Calculated properties

Compound & Symmetry & System & Functional & Cell volume per atom [Å3/atom] & measured \\
\hline
WSTe & #187 & at p = 1.5 GPa & PET-MAD-S 1.6+D3(BJ) (machine-learned potential) & 21 & - \\
Na3OI & Pm-3m & -1.2% biaxial strain in the (001) plane & SevenNet-0 (machine-learned potential) & 21 & - \\
NiMg3Ge2O8 & #164 & - & PBE+U & 11 & - \\
PbGe2SeTe2 & #156 & - & DFT (PBEsol) & 27 & - \\
Sb2O5 & I4/mmm & - & RPBE & 21 & Sb2O5 (C2/c): volume = 11.37 Å³/atom (diffraction) \\
SnSi3Ge4 & P-43m & +1% biaxial strain in the (001) plane & DFT (PBE) & 24 & - \\
Zn3Cd2S4Se & #160 & -3.6% equibiaxial strain in (0001) & DFT (PBE) & 22 & - \\
Pt3TiSSe7 & #6 & at p = 2 GPa & PBE+D3(BJ) & 19 & - \\
PtAs2 & #164 & - & r²SCAN+rVV10 & 18 & PtAs2 (Pa-3): volume = 17.70 Å³/atom (diffraction) \\
FeRuTi2O6 & #146 & at p = 1.5 GPa & PET-OMAD-S (machine-learned potential) & 10 & - \\
Co3PtSi4 & #146 & - & GFN1-xTB (tight binding) & 13 & - \\
Hg4CdS5 & #160 & - & Stillinger-Weber (force field) & 25 & - \\
Fe3Nb & #225 & - & SevenNet-l3i5 (machine-learned potential) & 13 & - \\
Ge2BiSb3Se8 & C222 & - & PET-MAD-S 1.6 (machine-learned potential) & 27 & - \\
AlScO3 & #155 & - & DFT (PBEsol) & 10 & AlScO3 (Pnma): volume = 9.30 Å³/atom (293 K, diffraction) \\
3R-MoSSe & - & - & PBE+D3(BJ) & 18 & - \\
TiO2-II & - & under uniaxial strain of +0.8% in the [001] direction & GFN1-xTB (tight binding) & 9 & unstrained TiO2 (P42/mnm): volume = 10.41 Å³/atom (diffraction) \\
Ti4V3N7 & C2/m & +1% uniaxial strain along [100] & DFT (r2SCAN) & 9 & - \\
Fe2SrP2 & #139 & - & PET-MAD-S 1.6 (machine-learned potential) & 16 & - \\
Ge4SnSiN8 & R3m & -0.5% biaxial strain in the (0001) plane & revPBE & 11 & - \\
Ta2Si & I4/mcm & -1.5% biaxial strain in the (100) plane & PET-OMat-S (machine-learned potential) & 16 & - \\
NbYO4 & #65 & at p = 5 GPa & DFT (PBEsol) & 13 & NbYO4 (C2/c) at ambient pressure: volume = 12.22 Å³/atom (diffraction) \\
Zn3HgS2Se2 & #8 & - & DFT (PBEsol) & 22 & - \\
Ta2SrBa3O9 & #194 & - & DFT (PBEsol) & 16 & volume = 16.34 Å³/atom (diffraction) \\
NbTi2ZrSi8 & #38 & - & PET-OMAD-S (machine-learned potential) & 15 & - \\
TiSnS4 & P3m1 & at 1.5 GPa & PBE+D3(BJ) & 20 & - \\
WTaS4 & #187 & - & PBE+D3(BJ) & 18 & - \\
MoWN2 & #156 & P3m1 configuration, 6% heteroatomic pairs & PET-OMat-S (machine-learned potential) & 10 & - \\
Al2Ga3P5 & #160 & - & DFT (PBE) & 21 & - \\
Al2PAs & #156 & - & DFT (PBE) & 22 & - \\
WTiNa2O6 & #146 & under uniaxial strain of -0.5% in the [11-20] direction & DFT (PBE) & 12 & - \\
GeSi2N4 & #11 & - & PET-OMAD-S (machine-learned potential) & 11 & - \\